rVV10 predicts that AuTiCl6 [P-1] (on the lattice of ZrAuCl6) (remark: without LO-TO splitting) has a highest-frequency Γ mode without LO–TO splitting of 363 1/cm.

TM predicts that Cd3MgSTe3 [R3m] has a formation energy from the elements of -0.50 eV atom⁻¹.

PET-OMat-S (machine-learned potential) gives AlGaOs [I4mm] a V/N of 14.2 Å³/atom.

GGA-PBEsol predicts that Al2Pd [Fm-3m] has an electronic density of states near the Fermi level (within about 0.2 eV) of 0.387 states/eV per atom, a Fermi velocity averaged over the Fermi surface of 10.51 10⁵ m/s, a VRH shear modulus G of 36.67 GPa, a Young's modulus (Voigt–Reuss–Hill average) of 99.83 GPa, a C11 of 162.1 GPa and a C12 of 98.76 GPa.

r²SCAN+rVV10 predicts that AlSiTe3 [C2/m] has a formation energy from the elements of -0.33 eV atom⁻¹.

MS0 predicts that Al3InP2As2 [Amm2] has a V/N of 23.0 Å³/atom.

r2SCAN meta-GGA predicts that ZnCdMgTe3 [Cm] has a softest optical mode frequency at q = 0 (negative if unstable) of 42.89 1/cm, an orientation-averaged phonon thermal conductivity at room temperature of 5.940 W/mK and an average lattice thermal conductivity of the isotopically pure crystal at room temperature of 6.090 W/mK.

DFT-LDA predicts that Ga3AlRh4Y2 [Amm2] (remark: doubtful: it includes the strain energy of another functional's geometry) has a mixing energy relative to YRh2Ga2 and YRh2Al2 in the I4/mmm structure of -5.616 meV/atom.

optB88-vdW gives ZnAuNb4C2 [P-6m2] a calculated band-gap energy of 0.00 eV.

DFT-LDA predicts that Si3GeSn2 [I-4m2] (+1% biaxial strain in the (001) plane) has an E_strained − E_unstrained of 1.652 meV/atom and an average in-plane stress (tensile positive) of 1.146 GPa.

PET-MAD-S 1.6 (machine-learned potential) gives Hf2N2O [I4/mmm] (remark: without LO-TO splitting) a highest-frequency Γ mode without LO–TO splitting of 770 1/cm.

PET-OMat-S (machine-learned potential) predicts that AlCu2 [P4/nmm] has a V/N of 13.6 Å³/atom.

HSE06 hybrid DFT gives wurtzite ZnTe [P63mc] (remark: doubtful: it includes the strain energy of another functional's geometry) a formation energy from the elements of -0.60 eV atom⁻¹. In the lab, ZnTe (zincblende (B3), F-43m) shows a formation enthalpy of -120 kJ/mol, or -0.624 eV/atom (298 K).

MS1 gives CuCa [R-3m] an electronic density of states near the Fermi level (within about 0.2 eV) of 0.556 states/eV per atom.

Hartree-Fock gives BiLaCaTe [R3m] a calculated band-gap energy of 5.29 eV.

r2SCAN meta-GGA predicts that Pb3CdSe2STe [Cm] has an average Pb-site bond length (4 nearest neighbors) of 3.014 Å.

HISS predicts that MgHf5 [P4/mmm] (remark: without LO-TO splitting) has a highest-frequency Γ mode without LO–TO splitting of 240 1/cm.

HSE06 hybrid DFT predicts that AlAsO4 (aluminum orthoarsenate) [F-43m] has an electron effective mass of 0.50 m0.

r²SCAN+D3(BJ) predicts that ordered Hf0.5Ti0.5O3 [Pm] has a formation energy from the elements of -2.46 eV atom⁻¹.

B1WC predicts that ordered Mg0.5Cd0.5S [R3m] (+0.5% uniaxial strain along [0001]) has a calculated band-gap energy of 2.84 eV.

MACE-MPA-0 (machine-learned potential) predicts that ordered Al0.5Ga0.5P [Pmn21] has a mixing energy relative to AlP and GaP in the P42/mnm structure of 1.723 meV/atom.

GGA-PBEsol gives Al4V3MnY2C2 [Fmmm] (remark: not the ground state) an electronic density of states near the Fermi level (within about 0.4 eV) of 0.648 states/eV per atom, a spin polarization ratio near the Fermi energy of 0.18 %, a VRH shear modulus G of 76.63 GPa, a Young's modulus (Voigt–Reuss–Hill average) of 192.9 GPa, a largest atomic spin magnetic moment of 1.386 Bohr magnetons and a Voigt-Reuss-Hill Poisson ratio ν_VRH of 0.259.

HSE06 hybrid DFT predicts that Sn2AgAu2 [P-3m1] has a V/N of 22.6 Å³/atom.

GGA-PBEsol gives GaAlN2 [R-3m] (at 6 GPa) a V/N of 8.6 Å³/atom.

B1WC gives ordered Mg0.5Cd0.5O [R3m] a calculated band-gap energy of 1.98 eV.

r2SCAN meta-GGA gives Be2Si2P3Sb [C2] a V/N of 18.4 Å³/atom.

HSE06 hybrid DFT predicts that ZnLuNi [P-62m] has a calculated band-gap energy of 0.00 eV.

PET-MAD-S 1.6 (machine-learned potential) predicts that TiSi3C4 [R3m] has a softest optical mode frequency at q = 0 (negative if unstable) of 136.4 1/cm, an orientation-averaged phonon thermal conductivity at room temperature of 175.6 W/mK, a lattice thermal conductivity κ⊥ (normal to c) at room temperature of 222.6 W/mK and an average lattice thermal conductivity of the isotopically pure crystal at room temperature of 201.6 W/mK.

DFT-LDA gives roquesite (copper indium disulfide) a V/N of 20.1 Å³/atom. In experiments on it, the volume is 21.20 Å³/atom (diffraction).

r2SCAN meta-GGA gives Sn3NiBa [I4mm] a formation energy from the elements of -0.49 eV atom⁻¹.

r²SCAN+rVV10 gives Co2YSiSb [I4mm] a V/N of 16.7 Å³/atom.

GGA-PBEsol gives Ru2SrO6 [P-31m] (remark: without LO-TO splitting) a highest-frequency Γ mode without LO–TO splitting of 652 1/cm. Experiment gives it a highest zone-centre phonon of 632.5 cm⁻¹ (layered hexagonal, Ru honeycomb, powder, 300 K, polarized Raman).